Simulation summary

Task: estimate the HSE06 result for the (10-10) surface of MgCd2Zn3S6 (P31m) (5.9 Å film).
Answer: electron affinity 3.28 eV

Q: What does r2SCAN give for the (110) surface of SrMg2CrN4 (Pmn21) (8.8 Å film)?
A: The computed minimum direct band gap is 1.988 eV.

Q: What does r2SCAN give for a (10-10)-oriented surface of Fe2Yb (P63/mmc) (8.6 Å thick film) (remark: doubtful: it includes the strain energy of another functional's geometry)?
A: The surface energy γ is 0.75 J m⁻².

Q: What does r2SCAN give for the neutral Ir vacancy in PtIrBa2Ge (P4/nmm) (30-atom supercell)?
A: The average nearest-neighbor outward relaxation at the defect site is -0.164 Å and the maximum host-atom displacement is 0.207 Å.

Q: What does PBEsol give for B-Ta2O5 (C2/c)?
A: The atomic volume is 12.0 Å³ per atom.
In the lab, Ta2O5 (Pmmm) shows a volume of 12.73 Å³/atom (diffraction).

Task: estimate the PET-OMAD-S (machine-learned potential) result for neutral Au on the Ag site in Ag2Au6Ge (Cmmm) (supercell size: 27 atoms, reference: pure elements).
Answer: formation enthalpy 0.13 eV

Q: What does r2SCAN give for a (001) thin film of YbLiO2 (~7 Å thick, outermost Yb replaced by Er) (remark: doubtful: the cell isn't fully relaxed; 4f levels left out)?
A: The electron affinity is 1.65 eV.

Q: What does PBEsol+U+SOC give for melilite-type Nd2Be2SiO7?
A: The net magnetic moment μ is 0.49 μB per atom.
When it is measured, the saturation moment per atom is 0.2033 μB (2 K, field-saturated magnetisation at 12 T).